Calculated properties

Compound; Space group; System; Functional; Remark; Result; expt.
HfZr2SnS8; Cm; sheet, 1 layer; r2SCAN+D3(BJ); -; cleavage energy Ecl 0.32 J m-2; -
NbNiAl2; I-4m2; -; r2SCAN; -; density of states within about 0.4 eV of the Fermi energy 0.793 states/eV per atom; -
Ag₂BrI; R3m; (112̄0)-oriented surface, 4.5 Å slab; PBE; doubtful: it includes the strain energy of another functional's geometry; γ_surf 0.05 J m-2; -
InGa₃Al₂Sb₆; P3m1; neutral gallium-site vacancy (site 2 of 3), calculated in a cell of 36 atoms; PBEsol; doubtful: the moment doesn't fit the electron count, so bands are partly filled on this k-mesh; "total magnetic moment per cell 0.556 μ_B; maximum site-projected spin moment 0.076 μ_B"; -
WMo₄; I4/m; (110)-oriented surface, 4.9 Å slab; LDA; -; γ_surf 3.64 J m-2; -
GaAl2AsSb2; P3m1; -; PBE; -; cell volume per atom 27.9 Å³ per atom; -
InAlPAs; P3m1; (112̄0)-oriented surface, 6.1 Å slab; PBEsol; -; valence band maximum below the vacuum level 5.38 eV; -
trirutile-type magnesium tantalate; -; (001)-oriented surface, 18.4 Å slab; PBEsol; -; conduction band minimum below the vacuum level 4.81 eV; -
Ge₃SiO₈; P2/m; neutral germanium-site vacancy (site 2 of 2), calculated in a cell of 48 atoms; r2SCAN; -; "calculated largest Eg near the Fermi energy 2.702 eV; calculated HOMO-LUMO gap 0.230 eV"; -
ThRu₂Ge₂; I4/mmm; -; r2SCAN; -; density of states within about 0.4 eV of the Fermi energy 0.442 states/eV per atom; -
MgZnHf₂O₆; R3; -; PBE; -; "hole effective mass (harmonic mean over directions) 1.666 m_e; shear modulus (VRH average) 83.21 GPa; polycrystalline Young's modulus (Hill) 214.7 GPa; highest phonon frequency at q = 0 for the cell used in the calculation 735.8 1/cm; ΔE_mix vs. R3c ZnHfO₃ and R3c MgHfO₃ -0.200 meV atom⁻¹; Voigt-Reuss-Hill Poisson ratio ν_VRH 0.290"; -
NbMoReS6; Cm; sheet, 1 layer; PBE; -; calculated direct band gap 1.284 eV; -
CdSbSe3; C2/m; sheet, 1 layer; PBE0@PBE; -; valence band maximum below the vacuum level 6.60 eV; -
Ga₂SbBi; R3m; (112̄0)-oriented surface, 6.7 Å slab; PBE; -; WF 4.33 eV; -
MgZnO₂; P3m1; biaxially strained by -1.5% in the (0001) plane; HSE06@PBE; -; "calculated largest Eg near the Fermi energy 3.600 eV; calculated HOMO-LUMO gap 3.600 eV"; MgZnO2 (alloy, P63mc): band gap = 4.5 eV (film)
GaAlN₂; P3m1; carbon replacing nitrogen (site 3 of 6), on 1 of 24 sublattice sites; r2SCAN; -; maximum site-projected spin moment 0.383 μ_B; -